DFT results

LDA run on cubic BaZrO3 in Pm-3m, P substituting for O, 8.33% P finished: net spin moment of the cell = 1 μB, largest spin moment on one atom = 0.528 μB
HSE run on RuNiCaGe2 in I-4m2 finished: density of states within about 0.2 eV of the Fermi level = 0.240 states/eV per atom
LDA run on Sb2Se2Te in R3m, Au substituting for Sb (next to 6 Se), 1 in 14 (remark: doubtful: it includes the strain energy of another functional's geometry) finished: substitution energy = 1.39 eV
LDA run on Y3Zn4Al7 in C2/m finished: density of states within about 0.4 eV of the Fermi level = 0.370 states/eV per atom
vdW-DF run on Sn6MgBa2(11-20) slab in P-3m1, 10.4 Å thin film (remark: doubtful: it includes the strain energy of another functional's geometry) finished: surface energy = 0.50 J/m²
B3LYP run on wurtzite-derived magnesium germanium nitride finished: calculated widest gap near the Fermi level = 4.452 eV, calculated gap between filled and empty levels = 4.452 eV [experiment: MgGeN2 (Pna21): band gap 4.28 eV (film, optical transmittance)]
WC run on YLaP2 in R-3m, substitutional selenium impurity at the phosphorus site, Se doping level: 25% finished: density of states within about 0.4 eV of the Fermi level = 0.259 states/eV per atom
MS1 run on SnCa6SiO2 in Fm-3m finished: mean electron effective mass = 0.07 electron masses
HSE run on AlIn2Sb3 in P1, substitutional magnesium impurity at the aluminum site, 1/6 substitution finished: density of states within about 0.4 eV of the Fermi level = 0.342 states/eV per atom
r²SCAN+rVV10 run on IrCs2ClBr5 in I4mm, substitutional antimony impurity at the iridium site, 1/4 substitution finished: substitution energy = -1.57 eV
r²SCAN+SOC run on Os2B3 in P63/mmc, substitutional molybdenum impurity at the osmium site, 1/16 substitution finished: density of states within about 0.4 eV of the Fermi level = 0.172 states/eV per atom
EAM (force field) run on WPt5 in R32 finished: lowest optical phonon at the zone centre (negative if imaginary) = 49.36 cm⁻¹
r²SCAN run on Zn3Hg2Ca2S7 in Cm finished: formation energy = -1.05 eV per atom
PET-MAD-S 1.6 (machine-learned potential) run on HgCu2GeS4 in Fmm2 finished: volume = 19.9 Å³ per atom [experiment: HgCu2GeS4 (I-42m): volume 19.84 Å³/atom (diffraction)]
LDA run on Ir2MgO6(0 0 1) slab in P42/mnm, 13.9 Å thin film finished: density of states within about 0.2 eV of the Fermi level = 0.578 states/eV per atom
HSE run on cubic cadmium sulphide in F-43m, substitutional carbon impurity at the sulfur site, 1/16 substitution (remark: doubtful: the run may have ended in a false, metastable or unconverged electronic or spin state) finished: calculated widest gap near the Fermi level = 0.771 eV, calculated gap between filled and empty levels = 0.200 eV [experiment: undoped CdS (sphalerite, F-43m): band gap 2.4 eV]
MACE-MPA-0 (machine-learned potential) run on NiFeMn2 in Cm finished: volume = 10.9 Å³ per atom
HSE run on SrSnO3 in Imma, K substituting for Sr, 1 in 6 finished: calculated widest gap near the Fermi level = 3.282 eV, calculated gap between filled and empty levels = 0.000 eV [experiment: SrSnO3 (Pnma): optical gap 3.88 eV (298 K, direct allowed, undoped sample, UV-visible absorption)]
r²SCAN+D3(BJ) run on Pd5Zn2Si in Pbam, (100) surface, 5.4 Å film (remark: doubtful: it includes the strain energy of another functional's geometry) finished: surface energy = 1.91 J/m²
PBEsol+D3(BJ) run on tetragonal potassium borohydride (remark: doubtful: it includes the strain energy of another functional's geometry) finished: formation energy = -0.46 eV per atom [experiment: KBH4 (Fm-3m): formation enthalpy -227.4 kJ/mol (298 K)]
N12 run on NiZr2P2(11-20) slab in P63/mmc, 7.5 Å thin film (remark: doubtful: it includes the strain energy of another functional's geometry) finished: surface energy = 2.17 J/m²
sX-LDA run on Cu2HgSnTe4 in I-42m, Bi substituting for Sn, 1 in 4 finished: net spin moment of the cell = 1 μB, largest spin moment on one atom = 0.068 μB
HSE run on WHfMn2O8 in Cmmm (remark: not the ground state) finished: volume = 11.5 Å³ per atom
HSE12s run on BiTi2Sb in P21 finished: calculated band gap = 0.00 eV
r²SCAN run on Zn2Sr, slab cut parallel to the (10-11) plane, approx. thickness 14 Å, Ba instead of the outermost Sr finished: work function = 2.13 eV
PET-OMat-S (machine-learned potential) run on RhZrHf4 in P4/mmm finished: elastic constant C44 = 58.65 GPa, Poisson's ratio (Hill average) = 0.320, longitudinal speed of sound in a polycrystal = 3.713 km/s, transverse speed of sound in a polycrystal = 1.912 km/s, elastic Debye temperature = 231.8 K
mBEEF run on Pd3AuTe8 in C2/m, neutral Te-on-Pd antisite (site 1 of 2), 36-atom cell finished: density of states within about 0.4 eV of the Fermi level = 0.490 states/eV per atom
r²SCAN run on ordered CdS0.25Te0.75 in Pmm2, substitutional chlorine impurity at the tellurium site (site 2 of 2), 1/12 substitution finished: calculated widest gap near the Fermi level = 0.898 eV, calculated gap between filled and empty levels = 0.000 eV
HSE run on Hf2V2C3 in C2/m, (001) surface, 14.9 Å film finished: net magnetic moment = 0.16 μB per atom
GGA-PBEsol run on Hf2CN in R3m, substitutional silicon impurity at the carbon site, 1/7 substitution finished: substitution energy = 1.95 eV
mBEEF run on PdPt3W2(1 1 0) slab in Pmm2, 9.0 Å thin film (remark: doubtful: it includes the strain energy of another functional's geometry) finished: surface energy = 2.12 J/m²
HISS run on Sc3ZnAl3Ge2 in P-62m, (10-10) surface, 17.6 Å film finished: density of states within about 0.2 eV of the Fermi level = 0.284 states/eV per atom